Simulation summary

crystal	symmetry	case	lab value	theory	result
Zn5CdO6	Pmm2	-	-	PBE	volume 13 Å³/atom
GeC	Pm	-	-	PBE	density of states within about 0.2 eV of the Fermi energy 0.232 states/eV per atom
FeTlCs2F6	Fm-3m	-	-	LDA	volume 18 Å³/atom
CaTiCl5	C2/c	+0.75% uniaxial strain along [001]	-	PBEsol	maximum atom-resolved spin moment 0.762 μB; strain energy 0.141 meV/atom; uniaxial stress (tension positive) 0.457 GPa
InAl2N3	Cmc21	biaxially strained by +1.5% in the (001) plane	-	PBE	volume 12 Å³/atom
Nb3CN2	Immm	-	-	PBE	formation enthalpy -0.9 eV per atom
Ni8CoFe2Pd	P4/mmm	-	-	MACE-MPA-0 (machine-learned potential)	C44 129.1 GPa
KCsHCl	P4mm	uniaxially strained by +2.4% along [001], zero transverse strain	-	PBEsol	static k value 6
In2O3	Pbcn	-	In2O3 (R-3c): volume = 12.61 Å³/atom (diffraction)	r²SCAN	volume 12 Å³/atom
Ti2BiNaO6	P4/mmm	-	Bi0.5Na0.5TiO3 (rhombohedral perovskite, R3c): band gap = 3.07 eV (powder, UV-vis absorption)	HSE06	calculated band gap 3.4 eV
SnIn2CdO6	P-6m2	-	-	PBE	density of states within about 0.2 eV of the Fermi energy 0.101 states/eV per atom
Cd5PbS2Se4	Cm	-	-	MACE-MPA-0 (machine-learned potential)	volume 30 Å³/atom